Calculated properties

[PET-OMat-S (machine-learned potential)] VPt₂Se₄Te₂ (space group C2/m): volume = 24.0 Å³/atom
[PBEsol+D3(BJ)] AgInCuSn (space group Pm) (remark: doubtful: it includes the strain energy of another functional's geometry): formation energy = 0.09 eV/atom
[DFT (PBEsol)] SrTaSbO₆ (space group F4̄3m): formation energy = -2.46 eV/atom
[DFT-LDA] In₄Te₂SeS (space group P3m1), P3m1 order with 0% unlike pairs: energy relative to the P3m1 order with 25% unlike pairs = -1.271 meV/atom
[DFT (PBEsol)] FeMnPtNi (space group P2/m) (remark: not the ground state): formation energy = 0.02 eV/atom
[r2SCAN meta-GGA] cubic CaRuO3 (space group Pm-3m): density of states within about 0.2 eV of the Fermi level = 0.220 states/eV per atom, spin polarisation near the Fermi level = -71.47 %
[PBE+D3(BJ)] α-PbO (space group P4/nmm): density = 9.120 g/cm³, mean distance to the nearest neighbour = 2.341 Å, lattice constant a = 4.035 Å, lattice constant c = 4.994 Å, mean distance from the Pb site to its 4 nearest neighbours = 2.341 Å [observed: density 9350 kg/m³ (red, 298 K), a = 3.98, c = 5.023 Å (α-PbO litharge, tetragonal)]
[r2SCAN meta-GGA] Cs2SnBr3I3 (space group R3m), -1% biaxial strain in the (11-20) plane: lattice constant a = 8.121 Å, lattice constant c = 19.46 Å, density = 4.466 g/cm³, mean distance to the nearest neighbour = 3.014 Å, shortest distance from Br to its first shell of neighbours = 2.638 Å, longest distance from Br to its first shell of neighbours = 2.641 Å
[PET-OMat-S (machine-learned potential)] ZrTi₅N₆ (space group C2/m): volume = 10.1 Å³/atom
[DFT (PBE)] zinc-blende ZnS (space group F-43m): volume = 20.1 Å³/atom [observed: volume 19.09 Å³/atom (diffraction)]
[DFT (PBE)] Pb₂Ge₂Se₃Te₃ (space group Cm), +4.5% uniaxial strain along [010]: density of states within about 0.2 eV of the Fermi level = 0.492 states/eV per atom
[HSE06@PBE] BN (space group Fmm2), -2% uniaxial strain along [001]: theoretical smallest direct gap = 5.985 eV [observed: BN (hexagonal layered, P63/mmc): smallest direct gap 6.36 eV (film, 300 K, photocurrent excitation spectroscopy)]